{"formula": "Ba2ScInO5", "sg": "Ima2", "xc": "DFT-LDA", "volume [Å³ per atom]": 16}
{"formula": "H|Ge2Si1|H at −0.7% strain with 5×10¹² electrons per cm²", "xc": "VASP (PBE, rigid bands)", "Stark shift of the gap [meV]": 61, "gate voltage [V]": 1.53, "capacitance-equivalent thickness [nm]": 1.79}
{"formula": "Bi2GeO5", "sg": "Cmc2_1", "xc": "r²SCAN", "volume [Å³ per atom]": 15, "experiment": "volume 14.46 Å³/atom (diffraction)"}
{"formula": "Ge(OMe)(N1CCC1)3, 100 °C", "xc": "B3LYP-D3(BJ) saddle energies with OrbMol vibrations in transition-state theory and a hole-coating simulation", "log10 of the exposure that coats the hole, in Pa·s": 1.47, "log10 of the slower surface's coated share": -9.28}